Crystal; Symmetry; Case; Functional; Result; measured
InAlP2; P-4m2; -; HSE; "theoretical direct band gap 2.49 eV; bandgap calculated with spin–orbit coupling (SOC) 2.20 eV"; "Al0.5In0.5P (alloy, F-43m): smallest direct gap = 2.69 eV (film, 5 K); In0.5Al0.5P (zincblende random alloy, F-43m): smallest direct gap = 2.6 eV (film, low-temperature optical absorption)"
Bi2O3; P21212; -; r²SCAN; ΔEf -1.3 eV per atom; Bi2O3 (P21/c): formation enthalpy = -138 kcal/mol (298 K)
monoclinic NaLiCaI4 (sodium lithium calcium iodide); P2/m; -; PBEsol, at the ground state's structure; estimated depth of the Ce³⁺ 5d level below the conduction band edge 1.76 eV; -
orthorhombic LaAgPd5ThS8; Pmmm; -; r²SCAN; bulk modulus K 103 GPa; -
NaInSe2; R-3m; -; HSE; theoretical bandgap 1.8 eV; -
orthorhombic TlReO4 (thallium rhenium oxide); Pbcn; -; r²SCAN+rVV10; "ρ_calc 6.84 g/cm3; formation energy ΔEcp relative to the most competing phases 21 meV/atom; E_coh 5.26 eV per atom"; TlReO4 (phase not stated): density = 6.89 g/cm³
PbSi2O6; P-31m; -; PBE0; magnetic moment per atom 0.0 μB per atom; -
cubic Ta3Al3C (tantalum aluminum carbide); Fd-3m; -; r²SCAN; "ρ_calc 10.45 g/cm3; formation energy ΔEcp relative to the most competing phases 49 meV/atom; E_coh 6.50 eV per atom; DOS(EF) 0.39 per eV per atom"; -
orthorhombic perovskite CaTiO3; -; -; r²SCAN, harmonic; "r2SCAN maximum zone-center phonon frequency without the nonanalytic correction 813 1/cm; lowest phonon frequency at cell-doubling wave vectors from r2SCAN (negative values denote imaginary modes) 50 1/cm; r²SCAN maximum phonon frequency ω_max 813 1/cm"; -
cubic Ti2VW intermetallic; Fm-3m; -; r²SCAN+rVV10; bulk modulus K 168 GPa; -
Cd2TeSe; Cmmm; -; HSE; "theoretical direct band gap 1.52 eV; bandgap calculated with spin–orbit coupling (SOC) 1.32 eV; ρ_calc 5.31 g/cm3; formation energy ΔEcp relative to the most competing phases 44 meV/atom"; -
Heusler Fe2TiSn; Fm-3m; (110) surface; r²SCAN+rVV10; E_vac − EF 4.5 eV; -
monoclinic Ca3MnN3 (calcium manganese nitride); C2/m; -; r²SCAN; ΔEf -0.7 eV per atom; -
Er2OsPt; Fm-3m; -; r²SCAN; "ρ_calc 15.35 g/cm3; formation energy ΔEcp relative to the most competing phases 108 meV/atom; DOS(EF) 0.28 per eV per atom"; -
Er2O2Se; P-3m1; -; r²SCAN; "shear elastic modulus 73 GPa; elastic modulus 184 GPa"; -
NiCuZnSn; F-43m; -; r²SCAN; bulk modulus K 133 GPa; -
tetragonal TiO(SO4); P4/n; (0 0 1) surface plane; r²SCAN+U; VBM depth below vacuum 9.3 eV; -
Rb31SrLaTi7O32; P1; (110) surface; r²SCAN; specific surface energy 0.3 J m⁻²; -
trigonal SrBiSbO6; P312; -; QSGW; theoretical bandgap 5.1 eV; -
CuAu3; I4/mmm; -; r²SCAN; mean atomic volume 16 Å3/atom; CuAu3 (Pm-3m): volume = 15.76 Å³/atom (diffraction)
hexagonal LaScO3 (lanthanum scandium oxide); P63/mmc; -; HSE; mean atomic volume 15 Å3/atom; LaScO3 (Pnma): volume = 13.31 Å³/atom (diffraction)
Nd2Ir2O7; R-3; -; r²SCAN; mean atomic volume 12 Å3/atom; -
tetragonal ordered Sn0.5Si0.5O2; I41/amd; -; r²SCAN; "ρ_calc 5.52 g/cm3; formation energy ΔEcp relative to the most competing phases 147 meV/atom; E_coh 5.51 eV per atom"; -
monoclinic Hf5N2 (hafnium nitride); C2/c; -; r²SCAN; mean atomic volume 16 Å3/atom; -